Computed values

Formula  Symmetry  System  Functional  Result  measured
Sc₄Bi₃Se  Cmmm, no. 65  Cmmm site ordering  r2SCAN  a-axis lattice constant 8.342 Å; b lattice parameter 11.77 Å; c-axis length 4.158 Å; density 7.203 g/cm³; avg. NN distance r_NN 2.909 Å  -
Ta₃B₄  Immm, no. 71  biaxial ε_∥ = +2.4%, (001) plane  r2SCAN  a-axis lattice constant 3.212 Å; b lattice parameter 3.368 Å; c-axis length 13.85 Å; density 12.99 g/cm³; avg. NN distance r_NN 2.077 Å; shortest Ta–neighbor distance in the first coordination shell 2.373 Å  Ta3B4 (Immm): a = 3.133 Å (on the paper's own axes); unstrained Ta3B4 (Nb3B4 type, Immm): density 13.6 g/cm³ (X-ray)
Au₆In₅Bi  R32, no. 155  -  r2SCAN  a-axis lattice constant 7.545 Å; c-axis length 16.73 Å; density 11.87 g/cm³; avg. NN distance r_NN 2.804 Å; shortest Bi–neighbor distance in the first coordination shell 2.977 Å; d_max from Bi to its first coordination shell 2.977 Å  -
Ti₆Fe₅Al  Immm, no. 71  -  r2SCAN  a-axis lattice constant 4.202 Å; b lattice parameter 5.983 Å; c-axis length 12.60 Å; density 6.222 g/cm³; avg. NN distance r_NN 2.546 Å; shortest Fe–neighbor distance in the first coordination shell 2.536 Å  -